Calculated properties

r2SCAN gives FeO [P42/mmc] (remark: not the ground state) a D(E) averaged from about 0.2 eV below to about 0.2 eV above EF of 0.723 states/eV per atom, an average Fermi velocity of 2.222 10⁵ m/s, a spin polarization around the Fermi energy of -41.10 % and a largest local magnetic moment (spin contribution) of 2.201 μ_B. When FeO (Fm-3m) is measured, the ordered moment is 4.03 μB (for Fe, for the composition Fe₀.₉₉O, at 8 K, by neutron diffraction, on a powder).
PBEsol predicts that 2H-cuprous aluminate [P63/mmc, hexagonal] has a mean atomic volume of 10 Å³/atom. When CuAlO2 (P63/mmc) is measured, the volume is 9.99 Å³/atom (diffraction).
PET-OMat-S (machine-learned potential) predicts that rhombohedral Co2Zr2PSb [R3m, rhombohedral] has a Voigt–Reuss–Hill shear modulus of 80.79 GPa, a Hill-averaged Young's modulus of 204.4 GPa, a second-order elastic constant C11 of 249.4 GPa, a second-order elastic constant C12 of 91.29 GPa, a second-order elastic constant C13 of 94.40 GPa and a second-order elastic constant C33 of 246.5 GPa.
PBEsol predicts that NaLiFe2F6 [Amm2] (+1% uniaxial strain along [001]) has a mean atomic volume of 11 Å³/atom.
r2SCAN+rVV10 gives orthorhombic AlGa2NP2 [Imm2, orthorhombic] a CBM effective mass of 0.14 m_0.
MACE-MPA-0 (machine-learned potential) gives orthorhombic AlGaLuN3 [Imm2, orthorhombic] (remark: without LO-TO splitting) a highest optical phonon frequency at Γ of 625 cm-1.
MACE-MPA-0 (machine-learned potential) gives tetragonal Nb2S5 [I4/mmm, tetragonal] a lowest Γ-point phonon frequency excluding acoustic modes (imaginary reported as negative) of -94.30 cm-1.
PBE gives a sheet of BiSb3S3Te3 (+6% biaxial strain in its plane) an average nearest-neighbor distance of 2.772 angstrom, a geometric thickness (center to center of the outermost atoms) of 6.738 angstrom, a shortest center-to-vertex distance in the Bi coordination polyhedron of 2.922 angstrom and a distance from bismuth to the furthest atom in its first coordination sphere of 3.159 angstrom.
HSE06 predicts that rosiaite-type strontium metaantimonate has a calculated lowest direct band-gap energy E_dir of 4.905 eV.
PBE gives orthorhombic indium(III) telluride [Imm2, orthorhombic] a mean atomic volume of 38 Å³/atom. In experiments on In2Te3 (F-43m), the volume is 35.18 Å³/atom (diffraction).
PBEsol gives double perovskite BYNO (-4.5% uniaxial strain along [111]) a calculated lowest direct band-gap energy E_dir of 2.802 eV. When unstrained Ba2YNbO6 (Fm-3m) is measured, the band gap is 3.8 eV (powder, diffuse reflectance).
PET-OMat-S (machine-learned potential) predicts that trigonal AlIn2P3 [P3m1, trigonal] (-1% biaxial strain in the (11-20) plane) has an energy relative to the unstrained structure of 2.074 meV atom⁻¹ and an average in-plane stress (σxx + σyy)/2 (tensile > 0) of -1.359 GPa.
LDA predicts that rhombohedral CuW [R-3m, rhombohedral] has a mean atomic volume of 14 Å³/atom.
MACE-MPA-0 (machine-learned potential) predicts that rhombohedral Al2CoFeAs2 [R-3m, rhombohedral] (+2% biaxial strain in the (11-20) plane, other dimensions held) has an energy relative to the unstrained structure of 6.091 meV atom⁻¹ and an average in-plane stress (σxx + σyy)/2 (tensile > 0) of 3.005 GPa.
PET-OMat-S+D3(BJ) (machine-learned potential) gives β-lutetium pyrosilicate (remark: without LO-TO splitting) a highest optical phonon frequency at Γ of 1093 cm-1.
PET-OMat-S+D3(BJ) (machine-learned potential) gives trigonal ordered SnS1.5Se0.5 [P3m1, trigonal] (+3% biaxial strain in the (11-20) plane) an energy relative to the unstrained structure of 9.003 meV atom⁻¹ and an average in-plane stress (σxx + σyy)/2 (tensile > 0) of 1.982 GPa.
MACE-MPA-0+D3(BJ) (machine-learned potential) predicts that tetragonal AlSi2NbO8 [I-4m2, tetragonal] has a second-order elastic constant C44 of 8.64 GPa and a Poisson's ratio (Hill) of 0.435.
LDA predicts that hexagonal MoVS2Se2 [P-6m2, hexagonal] (at 1.5 GPa) has a D(E) averaged from about 0.2 eV below to about 0.2 eV above EF of 0.537 states/eV per atom, a largest local magnetic moment (spin contribution) of 0.000 μ_B and a spin polarization around the Fermi energy of -5.88 %.
PBEsol gives orthorhombic ordered Ta0.5Nb0.5Mo [Pmmm, orthorhombic] (+4.5% shear strain between [010] and [001]) a D(E) averaged from about 0.2 eV below to about 0.2 eV above EF of 0.645 states/eV per atom, an average Fermi velocity of 6.811 10⁵ m/s, an energy relative to the unstrained structure of 11.23 meV atom⁻¹ and a shear stress σs of 5.103 GPa.
SevenNet-0+D3(BJ) (machine-learned potential) gives hexagonal ordered Sn0.5Si0.5O2 [P63mc, hexagonal] a ΔHf of -2.0 eV/atom.
PBE+D3(BJ) gives a freestanding sheet of magnesium iodide (+1.6% uniaxial strain in its plane, at right angles to a shortest lattice vector, other dimensions held) a calculated band-gap energy of 3.6 eV.
r2SCAN gives hexagonal Li5Ca [P6/mmm, hexagonal] a calculated band-gap energy of 0.0 eV.
MACE-MPA-0+D3(BJ) (machine-learned potential) predicts that 3R-WS2 [R3m] (-1% uniaxial strain along [0001]) has an energy relative to the unstrained structure of 0.242 meV atom⁻¹ and an axial stress under uniaxial loading (tensile positive) of -0.472 GPa.
PBE predicts that monoclinic CoTi6As4 [C2/m, monoclinic] has an a-axis length of 14.41 angstrom, a unit cell dimension b of 3.560 angstrom, a cell parameter along the c axis of 13.79 angstrom and a lattice angle β of the conventional cell of 102.9 degrees.